Ca2Li2STeF2 [P4mm]
functional: rev-vdW-DF2
compression modulus: 51 GPa

BaPbCl4 [P4/mmm]
functional: DFT (LDA)
ΔEf: -2.31 eV atom⁻¹

Ba2ZnMoO6 [Fm-3m]
functional: DFT (LDA)
Poisson's ratio (Voigt–Reuss–Hill average): 0.310
longitudinal wave speed cL in a polycrystal: 5.952 km s⁻¹
polycrystalline transverse sound velocity: 3.124 km s⁻¹
θD from elastic constants: 445.9 K

Mg4RhCd2Ag [R-3m]
functional: DFT (r2SCAN)
DOS near EF (about ±0.2 eV): 0.325 states/eV per atom

Co3GeSi [Cmcm], -0.8% biaxial strain parallel to (001)
functional: AM05
total magnetic moment per atom: 0.25 μ_B/atom

BeHg3S2Se2 [R3m]
functional: hybrid DFT (HSE06)
calculated min. direct gap: 0.488 eV

GeTe2 [Pa-3]
functional: PET-OMat-S (machine-learned potential)
polycrystalline shear modulus in the Voigt-Reuss-Hill approximation: 9.12 GPa
Young's modulus (Voigt–Reuss–Hill average): 24.95 GPa
C11: 44.11 GPa
C12: 24.95 GPa
C44: 8.83 GPa
Poisson's ratio (Voigt–Reuss–Hill average): 0.367

ZrMo2Se4Te2 [Cm], +3% biaxial strain in the (010) plane, other dimensions held
functional: hybrid DFT (HSE06)
calculated VBM–CBM gap: 0.00 eV

SrCaFeGeO6 [F-43m]
functional: AM05
remark: doubtful: it includes the strain energy of another functional's geometry
ΔEf: -2.19 eV atom⁻¹

SiBi4Te7 [P-3m1]
functional: rev-vdW-DF2
average volume per atom: 33.0 Å^3/atom

La8W2Te4SeS [C2/m], on the lattice of La8Sb2Te4SeS
functional: BEEF-vdW
DOS near EF (about ±0.4 eV): 0.846 states/eV per atom

ordered Ba0.5Ca0.5AgAs [P-3m1]
functional: hybrid DFT (HSE06)
calculated VBM–CBM gap: 0.53 eV

ordered Mg0.8Zn0.2S [R-3m]
functional: MN15
photon energy at which the absorption coefficient reaches 10 μm⁻¹: 6.664 eV
reflectivity at 589 nm: 13.43 %
n at 589 nm: 2.157
extinction coefficient at 589 nm: 0.000
n at 193 nm: 2.897
extinction coefficient at 193 nm: 0.047

BaMgAsH [P4/nmm]
functional: hybrid DFT (HSE06)
ΔEf: -0.94 eV atom⁻¹

ordered PbS0.25Se0.25Te0.5 [Cmmm]
functional: hybrid DFT (HSE06)
a-axis length: 8.926 Å
b lattice parameter: 12.64 Å
c-axis lattice parameter: 4.468 Å
theoretical density: 7.875 g cm⁻³
average distance from each atom to its closest neighbor: 3.120 Å

ordered RbZn0.5Cd0.5As [P-4m2]
functional: hybrid DFT (HSE06)
average volume per atom: 28.3 Å^3/atom

K3Mg2F7 [I4/mmm], -3% biaxial strain in (001), no Poisson relaxation
functional: DFT (r2SCAN)
average electron effective mass: 0.62 m_0

Cd2SO4 [P2/c]
functional: r2SCAN+D3(BJ)
theoretical density: 4.726 g cm⁻³
average distance from each atom to its closest neighbor: 1.715 Å
a-axis length: 6.269 Å
b lattice parameter: 4.359 Å
c-axis lattice parameter: 8.252 Å
angle between the a and c axes of the conventional cell: 90.20 °

WNi4Ag3 [I4/mmm]
functional: DFT (r2SCAN)
C33: 199.0 GPa
C44: 93.90 GPa
Poisson's ratio (Voigt–Reuss–Hill average): 0.331
longitudinal wave speed cL in a polycrystal: 4.754 km s⁻¹
polycrystalline transverse sound velocity: 2.391 km s⁻¹
θD from elastic constants: 334.8 K

C16H4Cl4N4 [P-1]
functional: DSH
calculated min. direct gap: 3.181 eV

SnZr2Se3Te3 [P3m1]
functional: DFT (LDA)
DOS near EF (about ±0.2 eV): 0.198 states/eV per atom

ZnO [R3m], cell parameters taken from MgO
functional: DFT-PBEsol
calculated min. direct gap: 0.657 eV
measured: unstrained ZnO (P63mc): band gap 3.37 eV (300 K)

HfSn2PtS8 [P3m1]
functional: rev-vdW-DF2
direction-averaged hole mass mh (harmonic mean): 2.071 m_0
median optical transition energy: 3.974 eV

LaGeO2Br [I4mm]
functional: revTPSS
ΔEf: -2.22 eV atom⁻¹

Pd4Ag5 [C2/m]
functional: HSEsol
DOS near EF (about ±0.2 eV): 0.208 states/eV per atom

Co4Ni2Pd3 [Immm]
functional: MACE-MPA-0 (machine-learned potential)
polycrystalline shear modulus in the Voigt-Reuss-Hill approximation: 78.40 GPa
Young's modulus (Voigt–Reuss–Hill average): 204.9 GPa
Poisson's ratio (Voigt–Reuss–Hill average): 0.307
longitudinal wave speed cL in a polycrystal: 5.363 km s⁻¹
polycrystalline transverse sound velocity: 2.831 km s⁻¹
θD from elastic constants: 404.1 K

ScFeSb [P6_3mc], FM state
functional: DFT-PBEsol
a-axis length: 4.328 Å
c-axis lattice parameter: 6.546 Å
theoretical density: 6.960 g cm⁻³
average distance from each atom to its closest neighbor: 2.632 Å

Sr5Ag [P4/mmm], +2% biaxial strain in (100), no Poisson relaxation
functional: HISS
DOS near EF (about ±0.2 eV): 1.009 states/eV per atom
average of the two in-plane principal stresses (tension taken as positive): 0.632 GPa

ordered Zn3Ga0.5Al0.5 [Amm2]
functional: DFT-PBEsol
DOS near EF (about ±0.4 eV): 0.287 states/eV per atom
ΔE vs. P4/mmm order: -0.547 meV per atom

naphthalene (C10H8)
functional: SevenNet-0+D3(BJ) (machine-learned potential)
average volume per atom: 9.0 Å^3/atom
measured: volume 9.50 Å³/atom (80 K, diffraction)

Hf4NbCrN6 [Amm2]
functional: PBEsol+SOC
remark: doubtful: the run may have ended in a false, metastable or unconverged electronic or spin state
total magnetic moment per atom: 0.00 μ_B/atom

CaCu2O3 [Pmmn]
functional: hybrid DFT (HSE06)
DOS near EF (about ±0.4 eV): 0.199 states/eV per atom